At the r2SCAN+D3(BJ)-ATM level, cubic BeSe2 (space group Pa-3, cubic) (remark: without LO-TO splitting) shows a highest phonon wavenumber at q = 0 (without LO–TO splitting) of 321 cm-1.
According to PET-MAD-S 1.6 (machine-learned potential), orthorhombic InAu3 (space group Pmmn, orthorhombic) (uniaxial [001] strain of -1%) (remark: without LO-TO splitting) has a highest phonon wavenumber at q = 0 (without LO–TO splitting) of 139 cm-1.
According to r2SCAN, orthorhombic HfSn3O8 (space group Cmmm, orthorhombic) has a mean atomic volume of 12.2 Å³ per atom.
At the r2SCAN level, FePt (space group P4/nmm) (remark: doubtful: it relaxed to a cell whose proportions differ from the given one's by over 8%) shows a computed electronic band gap of 0.00 eV. In the lab, FePt (P4/mmm) shows a band gap of 0 eV (metallic, no gap).
At the PET-OMat-S (machine-learned potential) level, cubic Au4ZrMg3 (space group Im-3m, cubic) shows a G_VRH of 24.88 GPa, an isotropic Young's modulus in the Voigt–Reuss–Hill (VRH) scheme of 68.05 GPa, a second-order elastic constant C11 of 109.4 GPa, a second-order elastic constant C12 of 73.63 GPa, a second-order elastic constant C44 of 31.02 GPa and a Poisson's ratio νH in the Hill approximation of 0.367.
At the r2SCAN+D3(BJ)-ATM level, Rh2PdZn3 (space group P4/mmm) (at 8 GPa) shows an average DOS within approximately ±0.2 eV of the Fermi level of 0.343 states/eV per atom.
At the PBEsol level, rhombohedral GaSc2P (space group R-3m, rhombohedral) shows a mean ρ0 × λ over crystal directions of 15.94 10⁻¹⁶ Ω m², a ρλ perpendicular to the c-axis of 13.89 10⁻¹⁶ Ω m², a bulk resistivity × MFP, c direction of 22.57 10⁻¹⁶ Ω m², a Poisson's ratio νH in the Hill approximation of 0.304, an aggregate compressional wave velocity VP of 5.564 km/s and a transverse elastic wave velocity in the polycrystal of 2.952 km/s.
According to SevenNet-l3i5 (machine-learned potential), monoclinic indium digermanate has a mean atomic volume of 13.5 Å³ per atom. In the lab, it shows a volume of 12.73 Å³/atom (300 K, diffraction).
At the r2SCAN level, HgZn3SeTe3 (space group R3m) (on the lattice of HgZn3STe3) (remark: without LO-TO splitting) shows a highest phonon wavenumber at q = 0 (without LO–TO splitting) of 224 cm-1.
According to GW (G₀W₀@r2SCAN), rhombohedral magnesium metasilicate (space group R32, rhombohedral) has a computed electronic band gap of 8.30 eV. Experimentally, MgSiO3 (enstatite, Pbca) has a band gap of 8.8 eV (300 K, normal-incidence specular reflectance).
According to SG4, monoclinic Y2Si3N6 (space group C2/m, monoclinic) has a conduction-band effective mass of 0.80 mₑ.
At the PET-OMat-S (machine-learned potential) level, cubic SnCa6Se2S6 (space group Fm-3m, cubic) shows an aggregate compressional wave velocity VP of 5.412 km/s, a transverse elastic wave velocity in the polycrystal of 3.233 km/s and a Debye characteristic temperature from elastic data of 361.1 K.
At the HISS level, hexagonal Ni2W (space group P6/mmm, hexagonal) (remark: without LO-TO splitting) shows a highest phonon wavenumber at q = 0 (without LO–TO splitting) of 334 cm-1.
According to PBEsol, tetragonal SnZn2AuLa (space group I4mm, tetragonal) has an electrical resistivity at 300 K of 32.9 μΩ cm.
According to PBEsol, monoclinic Cd4ZnBeSe6 (space group Cm, monoclinic) (lattice fixed to that of BeZnCd4S6) (remark: without LO-TO splitting) has a highest phonon wavenumber at q = 0 (without LO–TO splitting) of 587 cm-1.
According to HSE06, trigonal Bi2SrO6 (space group P-31m, trigonal) (ε_biax = +4.5% in the (10-10) plane, all other strains zero) has a computed electronic band gap of 2.51 eV. As measured, unstrained Bi2SrO6 (P-31m) has an optical gap of 2.0 eV (diffuse reflectance).
At the r2SCAN level, orthorhombic AlZrB4 (space group Pmma, orthorhombic) (periodic 2/2 multilayer) shows an average DOS within approximately ±0.4 eV of the Fermi level of 0.153 states/eV per atom.
At the PET-OMat-S (machine-learned potential) level, tetragonal LaIrGe2Sn (space group I4mm, tetragonal) (remark: without LO-TO splitting) shows a highest phonon wavenumber at q = 0 (without LO–TO splitting) of 241 cm-1.
At the r2SCAN level, rhombohedral Ca3SrN2F2 (space group R-3m, rhombohedral) (remark: doubtful) shows a mh* (harmonic average over directions) of 2.019 mₑ.
According to r2SCAN+D3(BJ)-ATM, MgY2ZrN4 (space group I-42m) (on the lattice of MgIn2ZrN4) has a frequency of the lowest Γ-point optical mode (negative values denote imaginary frequencies) of 175.9 cm-1, a mean high-frequency relative permittivity of 6.034, an orientationally averaged refractive index in the long-wavelength limit of 2.456 and a birefringence Δn (ne − no) of 0.059.
According to HSE06, monoclinic lithium platinate (space group C2/m, monoclinic) (uniaxial [100] strain of +1.5%) has a computed minimum direct energy gap of 3.812 eV. In the lab, unstrained Li2PtO3 (C2/m) shows a band gap of 2.3 eV (UV-visible reflectance).
According to PBEsol, ScNb2Al4 (space group I4/mmm) has a frequency of the lowest Γ-point optical mode (negative values denote imaginary frequencies) of 136.6 cm-1, an e-ph resistivity at 300 K (I ∥ ab) of 27.81 μΩ cm, a c-axis resistivity due to electron-phonon scattering at 300 K of 20.97 μΩ cm, an electron-phonon coupling strength λ of 0.282 and an electron mean free path at 300 K of 7.981 nm.
At the r2SCAN level, orthorhombic Mg2Pb3Se2Te3 (space group Imm2, orthorhombic) shows a ΔEf of -0.75 eV atom⁻¹.
According to SOGGA, tetragonal InTi2ScC (space group P4/mmm, tetragonal) has a second-order elastic constant C33 of 293.1 GPa, a second-order elastic constant C44 of 88.73 GPa, a Poisson's ratio νH in the Hill approximation of 0.203, an aggregate compressional wave velocity VP of 7.035 km/s, a transverse elastic wave velocity in the polycrystal of 4.296 km/s and a Debye characteristic temperature from elastic data of 563.1 K.
According to r2SCAN, tetragonal ZnNbTiHf (space group P4mm, tetragonal) has a ρλ perpendicular to the c-axis of 6.774 10⁻¹⁶ Ω m² and a bulk resistivity × MFP, c direction of 19.99 10⁻¹⁶ Ω m².
At the PBEsol level, rhombohedral In2Zn3O6 (space group R3m, rhombohedral) ((0001) plane strained biaxially by -1.5%) shows an E(ε) − E(0) of 5.386 meV per atom and an average of the two in-plane principal stresses (tension taken as positive) of -4.644 GPa.
According to HSE06, trigonal SnTaMoSe6 (space group P3m1, trigonal) (remark: doubtful: it includes the strain energy of another functional's geometry) has a ΔEf of -0.48 eV atom⁻¹.
At the r2SCAN+SOC level, YTi2N3 (space group P-3m1) (on the lattice of YHf2N3) shows an average DOS within approximately ±0.2 eV of the Fermi level of 0.398 states/eV per atom.
According to PBEsol+SOC, tetragonal Co3GeAl2 (space group P4/mmm, tetragonal) has a magnetization M of 0.22 Bohr magnetons per atom.
According to r2SCAN, Pt2Ag5 (space group C2/m) has a ΔEf of -0.01 eV atom⁻¹.
According to HSE06, trigonal molybdenum hemicarbide (space group P-31m, trigonal) has an average DOS within approximately ±0.2 eV of the Fermi level of 0.502 states/eV per atom.
According to HSEsol, Li2RhSb (space group F-43m) has a compression modulus of 100 GPa.